First-principles data

Crystal  Space group  Case  lab value  Theory  Remark  Result
MoSn2  #140  -  -  PET-OMat-S (machine-learned potential)  -  V/N 21.1 Å³ per atom
CrWN2  Pmm2  -  -  PET-OMAD-S (machine-learned potential)  without LO-TO splitting  top zone-centre optical mode 626 cm^-1
NaInI4  I-4  -  -  HISS+SOC  -  computed band gap 3.83 eV
RuNi2Al2Ge  #139  -  -  SOGGA  -  electronic DOS in a window of about ±0.4 eV centered on the Fermi energy 0.445 states/eV per atom
TiNbCo2NiAl  #12  -  -  SevenNet-l3i5 (machine-learned potential)  -  formation energy from the elements -0.41 eV atom⁻¹
NiPtBr6  R-3  -  -  HSE06 hybrid DFT  not the ground state  computed band gap 1.70 eV
ordered In0.75Ga0.25P0.75Sb0.25  #160  +3% uniaxial strain along [1-100]  -  PBE0  -  computed minimum direct band gap 1.153 eV; E_strain 7.084 meV atom⁻¹; stress along the uniaxial loading direction (positive for tension) 2.889 GPa
Br3F  #36  at 4 GPa  -  r²SCAN+D3(BJ)  -  V/N 22.8 Å³ per atom
oP10-chromium tetraboride  -  -  -  GGA-PBEsol  -  formation energy from the elements -0.35 eV atom⁻¹
Zr4Ag  I4/mmm  -  -  SG4  -  V/N 21.2 Å³ per atom
Pt3Cu  #139  -  -  DFT-LDA  -  formation energy from the elements -0.07 eV atom⁻¹
Pb3SnS4  C2/m  -  -  PET-OMat-S (machine-learned potential)  -  formation energy from the elements -0.52 eV atom⁻¹
Sc2C3N6  #12  -  -  HSE06 hybrid DFT  -  computed band gap 2.91 eV
InGaZnO4  R3m  -  -  DFT-LDA  -  V/N 11.5 Å³ per atom
Y2TeH4  #166  -  -  vdW-DF-cx  -  bulk modulus 80 GPa
ZnIn2SnN4  #82  -  -  HSE06 hybrid DFT  -  computed band gap 0.80 eV
NiO  P42/mmc  -  NiO (Fm-3m): volume 9.08 Å³/atom (diffraction)  PET-MAD-S 1.6 (machine-learned potential)  -  V/N 9.7 Å³ per atom
Mn2CoIn  #216  -  -  r2SCAN meta-GGA  not the ground state  V/N 14.7 Å³ per atom
GeSi3  Cmcm  -0.75% biaxial strain in the (001) plane  -  Tersoff (force field)  -  V/N 20.4 Å³ per atom
CoPt4Zn  #123  -  -  AM05  -  net magnetization 0.45 μ_B/atom
TiCrSe2  #162  -  -  GGA-PBEsol  doubtful; without LO-TO splitting  top zone-centre optical mode 265 cm^-1
Ba3In2O6  I4/mmm  -  band gap 2.8 eV (tetragonal, powder)  r²SCAN50  -  computed band gap 5.16 eV
MgCu2SiS2TeSe  #1  -  -  WC  doubtful  hole effective mass (harmonic mean over directions) 0.469 m_e
MgPdCuGa  #216  -  -  HSE12s  -  softest optical mode frequency at q = 0 (negative if unstable) 104.9 cm^-1